{"formula": "silver metagermanate", "sg": "Pmmn, no. 59", "case": "(100) surface plane, film thickness 4.6 Å", "xc": "PBE", "remark": "doubtful: it includes the strain energy of another functional's geometry", "specific surface energy [J m⁻²]": 0.7}
{"formula": "2H-SiC", "sg": "P63mc", "case": "neutral H interstitial, 48-atom cell, Si-rich", "xc": "PBEsol", "formation energy E_f [eV]": 2.6}
{"formula": "AlN", "sg": "F-43m", "case": "(110) surface, 4.6 Å film", "xc": "WC", "remark": "doubtful: it includes the strain energy of another functional's geometry", "specific surface energy [J m⁻²]": 2.6}
{"formula": "tin monosulfide", "sg": "Pnma, no. 62", "case": "(110) surface plane, film thickness 7.5 Å", "experimental value": "SnS (Pnma): electron affinity 3.65 eV (single crystal, 300 K, XPS and IPES)", "xc": "WC", "electron affinity (EA) [eV]": 4.1}
{"formula": "TaNb2", "sg": "Fmmm, no. 69", "case": "(001) surface plane, film thickness 21.1 Å", "xc": "PBE", "specific surface energy [J m⁻²]": 2.0}
{"formula": "titanium monosilicide", "sg": "Fm-3m, no. 225", "case": "(110) surface plane, film thickness 3.6 Å", "xc": "PBEsol", "remark": "doubtful", "DOS within ~0.2 eV of EF [states/eV per atom]": 1.018}
{"formula": "AgCuS2", "sg": "P2_1/c, no. 14", "case": "(010) surface plane, film thickness 4.7 Å", "xc": "PBEsol+D3(BJ)", "DOS within ~0.2 eV of EF [states/eV per atom]": 0.987}
{"formula": "L12 Ni3Mn", "case": "(111) surface plane, film thickness 6.1 Å", "xc": "PBE", "workfunction [eV]": 4.8}
{"formula": "Sc2InAl2N5", "sg": "C2/m, no. 12", "xc": "PBE", "E_form [eV per atom]": -1.1}
{"formula": "MnPtSb", "sg": "F-43m, no. 216", "case": "(110) surface plane, film thickness 6.5 Å", "xc": "PBEsol", "remark": "doubtful", "DOS within ~0.2 eV of EF [states/eV per atom]": 0.327, "near-EF spin polarization [%]": 40.98}
{"formula": "TaNbAsP", "sg": "Imm2, no. 44", "xc": "PET-OMat-S (machine-learned potential)", "E_form [eV per atom]": -0.8}
{"formula": "Zr4MoC5", "sg": "R-3m, no. 166", "xc": "r2SCAN", "DOS within ~0.4 eV of EF [states/eV per atom]": 0.227}
{"formula": "YScInN3", "sg": "I4mm, no. 107", "case": "neutral N vacancy (V_N) (next to 4 In, 1 Sc and 1 Y), 30-atom supercell, referenced to the pure elements", "xc": "PET-OMat-S (machine-learned potential)", "formation energy E_f [eV]": 1.4}
{"formula": "Sb2SeTe2", "sg": "Pm, no. 6", "experimental value": "Sb2SeTe2 (alloy, R-3m): band gap 0.38 eV (4.2 K, infrared transmission)", "xc": "r2SCAN", "theoretical smallest direct gap [eV]": 0.185}
{"formula": "KRbWCl6", "sg": "F-43m, no. 216", "xc": "PBEsol+SOC", "DOS within ~0.4 eV of EF [states/eV per atom]": 0.661}
{"formula": "La2Ni2In", "sg": "P4/mbm, no. 127", "case": "(100) surface plane, film thickness 3.8 Å", "xc": "r2SCAN", "remark": "doubtful: it includes the strain energy of another functional's geometry", "specific surface energy [J m⁻²]": 1.0}
{"formula": "α-MoSi2", "sg": "I4/mmm", "xc": "r2SCAN", "density of states at the Fermi energy [states/eV per atom]": 0.071}
{"formula": "ScBi2SbTe6", "case": "Pb-on-Bi substitution (Pb_Bi) (site 2 of 2) in a sheet, 1/4 substitution", "xc": "WC", "remark": "doubtful", "workfunction [eV]": 5.1}
{"formula": "zirconium titanate", "sg": "I-4m2, no. 119", "case": "Nb-on-Ti substitution (Nb_Ti), -1% biaxial strain in the (001) plane, 1/5 doping", "xc": "PBEsol", "remark": "doubtful", "net spin magnetic moment per cell [μ_B]": 0.111, "largest local spin magnetic moment μ_spin [μ_B]": 0.018}
{"formula": "Cd2Zn2SnGe3O12", "sg": "R3, no. 146", "xc": "PBEsol", "hole effective mass mh* harmonically averaged over directions [m₀]": 3.106, "mixing enthalpy with respect to R3 CdZnSn2O6 and R3 CdZnGe2O6 [meV/atom]": 12.13}
{"formula": "α-germanium selenide", "sg": "Pnma, no. 62", "case": "2D sheet, 1L nanosheet", "experimental value": "GeSe (orthorhombic (GeS-type, Pnma)): ionisation energy 5.47 eV (photoemission)", "xc": "rev-vdW-DF2", "ionization energy [eV]": 4.7}
{"formula": "FePb2TaO6", "sg": "Fm-3m, no. 225", "xc": "PBE", "net magnetic moment μ [μB/atom]": 0.5}
{"formula": "alpha-magnesium chloride", "sg": "R-3m, no. 166", "case": "2D sheet, 4L", "xc": "PBE+D3(BJ)", "mean distance to the closest neighbouring atom [Å]": 2.505, "thickness d from the bottommost to the topmost atom [Å]": 20.32, "average layer-to-layer distance [Å]": 5.853}
{"formula": "CdZnTe2", "sg": "Pmn2_1, no. 31", "case": "(100) surface plane, film thickness 9.0 Å", "xc": "PBE0@PBE", "ionization energy [eV]": 6.2}